compound & symmetry & system & theory & atomic volume [Å3/atom] & experiment \\
\hline
Rh$_2$ZrSr & #123 & - & MS0 & 20.3 & - \\
AlN & #194 & - & LDA & 8.2 & AlN (P63mc): volume 10.43 Å³/atom (diffraction) \\
MoZnAl2 & I4/mmm & - & PBEsol & 14.5 & - \\
MgZn4Se2STe2 & Cm & - & r2SCAN & 25.0 & - \\
delta-MoN & #186 & - & HSE06 & 9.8 & volume 10.01 Å³/atom (diffraction) \\
RuYGe$_3$ & #107 & - & PET-MAD-S 1.6 (machine-learned potential) & 18.9 & - \\
TiAlO3 & R-3 & biaxial ε∥ = +0.5%, (0001) plane & MACE-MPA-0 (machine-learned potential) & 9.7 & - \\
Ga$_2$Ru & #70 & - & PET-OMat-S (machine-learned potential) & 14.5 & - \\
In3Al2As3P2 & Cm & - & PBEsol & 24.8 & - \\
Ni$_2$LuSi$_2$ & #139 & - & PET-OMat-S (machine-learned potential) & 14.5 & - \\
Ga$_3$AlN$_3$As & #8 & - & r2SCAN & 13.6 & - \\
half-Heusler BiIrHf & #216 & - & r2SCAN+rVV10 & 21.8 & - \\